Computed values

monoclinic La8PtAg2 (space group C2/m, monoclinic) / r2SCAN / formation energy -0.32 eV/atom
hexagonal CaNi3B2 (space group P6422, hexagonal) / r2SCAN / formation energy -0.36 eV/atom
Sc5Sn2Bi2 (space group Cmce) / r2SCAN / formation energy -0.79 eV/atom
tetragonal Sr12Ca3Mg (space group P4/mmm, tetragonal) / r2SCAN / formation energy 0.03 eV/atom
cubic Cs2AgAmCl6 (space group Fm-3m, cubic) / r2SCAN+rVV10 / formation energy -2.08 eV/atom
B2 ScIr / r2SCAN / formation energy -1.12 eV/atom; vs experiment: formation enthalpy -179.4 kJ/mol (powder, direct synthesis calorimetry)
orthorhombic La4Ni3Ga (space group Pmm2, orthorhombic) / r2SCAN / formation energy -0.34 eV/atom
Ba4SrRu3O12 (space group P63mc) / r2SCAN / formation energy -2.25 eV/atom
orthorhombic VIBr3 (space group Pmn21, orthorhombic) / r2SCAN+U+rVV10 / formation energy -0.66 eV/atom
monoclinic Ca6Ag2S (space group P21/c, monoclinic) / r2SCAN / formation energy -0.63 eV/atom
tetragonal NiSiP2 (space group P-4m2, tetragonal) / r2SCAN / formation energy -0.32 eV/atom
ZnNb2Se4 (space group C2/m) / r2SCAN / formation energy -0.88 eV/atom
tetragonal HfMnNiAl5 (space group I4mm, tetragonal) / r2SCAN / formation energy -0.43 eV/atom
monoclinic Rb3Ce2InSe6 (space group C2/m, monoclinic) / r2SCAN+rVV10 / formation energy -1.66 eV/atom
LaNiNpO6 (space group P-31c) / r2SCAN+U / formation energy -2.62 eV/atom
orthorhombic LaY3In2 (space group Pmc21, orthorhombic) / r2SCAN / formation energy -0.48 eV/atom